Simulation summary

CaSnZn (P6$_3$mc, no. 186), P = 1 GPa by PET-MAD-S 1.6 (machine-learned potential) (remark: without LO-TO splitting) -> maximum zone-center phonon frequency (no LO-TO splitting) 225 cm^-1
As$_2$In$_5$Sb$_3$ (Imm2, no. 44), -4.5% equibiaxial strain in (001) by r²SCAN (remark: without LO-TO splitting) -> maximum zone-center phonon frequency (no LO-TO splitting) 222 cm^-1
O$_2$S (Aea2, no. 41) by rev-vdW-DF2 (remark: without LO-TO splitting) -> maximum zone-center phonon frequency (no LO-TO splitting) 1235 cm^-1; vs measured: highest zone-centre phonon 1322 cm⁻¹ (infrared absorption)
FeInMn$_2$ (F-43m, no. 216), using the Mn$_2$FeAl cell parameters by r²SCAN (remark: without LO-TO splitting) -> maximum zone-center phonon frequency (no LO-TO splitting) 242 cm^-1
Au$_2$Nb (P6/mmm, no. 191), P = 12 GPa by PET-OMAD-S (machine-learned potential) (remark: without LO-TO splitting) -> maximum zone-center phonon frequency (no LO-TO splitting) 199 cm^-1
GaW (Cmcm, no. 63) by PET-MAD-S 1.6 (machine-learned potential) (remark: without LO-TO splitting) -> maximum zone-center phonon frequency (no LO-TO splitting) 271 cm^-1
InGa5Bi6 (P3m1) by PBEsol (remark: without LO-TO splitting) -> maximum zone-center phonon frequency (no LO-TO splitting) 175 cm^-1
white tin (Sn), -1% equibiaxial strain in (110) by GFN1-xTB (tight binding) (remark: without LO-TO splitting) -> maximum zone-center phonon frequency (no LO-TO splitting) 210 cm^-1; vs measured: Sn (β-Sn, I41/amd): highest zone-centre phonon 126.6 cm⁻¹ (Γ5 mode, zero-pressure value of fit to pressure data, Raman spectroscopy)